Formula, Symmetry, Case, Functional, Remark, Average volume per atom [Å^3/atom], expt.
trigonal Zn6Se5Te, P3m1, -, PBEsol, -, 23, -
tetragonal CsRbFCl, P4mm, -, SevenNet-l3i5 (machine-learned potential), -, 36, -
tetragonal Ni2PCl, P-4m2, -, SevenNet-0 (machine-learned potential), doubtful: it relaxed to a cell whose proportions differ from the given one's by over 8%, 16, -
Cs3AgS, P63/mmc, -, PBEsol, -, 52, -
HfZrO4, P21/c, -, MACE-MPA-0 (machine-learned potential), -, 13, -
cubic aluminium antimonide (AlSb), F-43m, -, PET-MAD-S 1.6+D3(BJ) (machine-learned potential), -, 29, volume 28.86 Å³/atom (diffraction)
wurtzite cadmium(II) oxide, -, -, PBEsol+U, -, 16, CdO (Fm-3m): volume 12.94 Å³/atom (diffraction)
tetragonal NaSr2LaTi4O12, P-42m, -, revPBE+U, -, 12, -
orthorhombic InGaNAs, Pmm2, -1% biaxial strain parallel to (100), PET-OMat-S (machine-learned potential), -, 19, -
orthorhombic Ca6As2Cl3Br3, Pmmm, -3% biaxial strain parallel to (001), PET-OMat-S+D3(BJ) (machine-learned potential), -, 26, -
rhombohedral ordered Sn0.1Si0.4Ge0.5, R3m, -2% biaxial strain parallel to (0001), MACE-MPA-0 (machine-learned potential), -, 22, -
YGaAl2N4, C2/m, -1% uniaxial strain along [100], PET-MAD-S 1.6 (machine-learned potential), -, 10, -
orthorhombic iron aluminum fluoride (FeAlF5), Immm, +2.25% [010] uniaxial strain, vdW-DF2, -, 13, unstrained FeAlF5 (Immm): volume 11.71 Å³/atom (diffraction)
rock-salt lead(II) telluride, Fm-3m, -, PBE, -, 35, volume 33.60 Å³/atom (diffraction)
orthorhombic CdSbSnBr, Pmmn, -0.75% [010] uniaxial strain, SevenNet-l3i5 (machine-learned potential), -, 30, -
rhombohedral ordered PbS0.5Se0.5, R-3m, +4.5% biaxial strain parallel to (0001), TPSS, -, 29, -
orthorhombic disilicon dinitride oxide (Si2N2O), Cmc21, -, PET-OMat-S (machine-learned potential), -, 12, volume 11.82 Å³/atom (diffraction)
orthorhombic In2GaAsSb2, Pmn21, +2.4% [100] uniaxial strain, LDA, -, 30, -
tetragonal lutetium orthotantalate (LuTaO4), P-4m2, -, r2SCAN, -, 11, LuTaO4 (P2/c): volume 11.92 Å³/atom (diffraction)
monoclinic NbPt2Se4Te2, C2/m, -, LDA, -, 23, -
cubic RuCo intermetallic, Pm-3m, -, PET-OMat-S (machine-learned potential), -, 12, -
ThP, Pm-3m, -, PBEsol+SOC, -, 22, ThP (Fm-3m): volume 24.69 Å³/atom (diffraction)
trigonal AlBN2, P3m1, +3% biaxial strain parallel to (0001), r2SCAN, -, 9, -
rhombohedral MgZrBi2 intermetallic, R-3m, -, MACE-MPA-0 (machine-learned potential), -, 28, -